Simulation summary

rhombohedral Li₂MgCr₃O₈ in R-3m | PBE+U | highest spin moment of any atom 2.160 μB
monoclinic LiMnO₂ in P2/c, +3% [001]/[010] shear strain | PBE+U | highest spin moment of any atom 3.689 μB [experiment: unstrained LiMnO2 (Pmmn): ordered moment 3.69 μB (for Mn, 11 K, neutron powder diffraction)]
rhombohedral MnZrO₃ in R-3 | PBE | highest spin moment of any atom 4.794 μB
NiCl2 in C2/m | rev-vdW-DF2 (remark: not the ground state) | highest spin moment of any atom 1.421 μB [experiment: NiCl2 (CdCl2 type, R-3m): ordered moment 2.11 μB (for Ni)]
LuCr4Mn3O12 in Im-3 | r2SCAN | highest spin moment of any atom 3.880 μB
orthorhombic BaNi₂B₂O₇ in Cmcm | PBE+U | highest spin moment of any atom 2.060 μB
monoclinic InFeF₄ in C2/c | r2SCAN | highest spin moment of any atom 4.230 μB
LiCa2V3O9 in C2 | r2SCAN | highest spin moment of any atom 0.950 μB
monoclinic Pb₂MnMoO₆ in C2/m | r2SCAN | highest spin moment of any atom 4.470 μB
rhombohedral BiMn₂SbO₆ in R3 | LDA | highest spin moment of any atom 3.973 μB
trigonal BaCoO₂ in P3₁21 | PBE+U | highest spin moment of any atom 2.550 μB
monoclinic BaScNiF₇ in C2/c | r2SCAN | highest spin moment of any atom 1.770 μB
Cs2Li3FeO4 in Ibam | r2SCAN | highest spin moment of any atom 3.900 μB
LiCrS2 in P-3m1, on the lattice of LiTiS2 | PBE | highest spin moment of any atom 2.670 μB [experiment: unstrained LiCrS2 (P-3m1): ordered moment 2.26 μB (powder, for Cr, neutron diffraction)]
tetragonal CeLaCo₂Si₂ in P4mm | r2SCAN | highest spin moment of any atom 0.680 μB
ZnNi4O7 in C2/c | r2SCAN | highest spin moment of any atom 1.780 μB
hexagonal LaPrCl₆ in P-6, +2.4% (0001) biaxial strain, out-of-plane dimension fixed | PBEsol | highest spin moment of any atom 1.918 μB | ΔE vs. the undeformed cell 5.245 meV atom⁻¹ | avg. in-plane stress (+ = tension) 1.464 GPa
rhombohedral FeNi₂TeO₆ in R3 | HSE06 (remark: not the ground state) | highest spin moment of any atom 4.116 μB
tetragonal Ag₂MnSnS₄ in I-42m | PBEsol | highest spin moment of any atom 4.085 μB
trigonal Na₂VOF₅ in P3₁ | r2SCAN | highest spin moment of any atom 0.000 μB
rhombohedral MnSiCl₆ in R3 | LDA | highest spin moment of any atom 4.336 μB
orthorhombic TiCr₂Ge₆ in C222, biaxially strained by -3% in the (001) plane | PBEsol | highest spin moment of any atom 1.099 μB
cubic Ti₆Co₇Ga₁₆ in Fm-3m | PBE | highest spin moment of any atom 0.000 μB
CaNdZnTaO6 in F-43m | PBE | highest spin moment of any atom 2.975 μB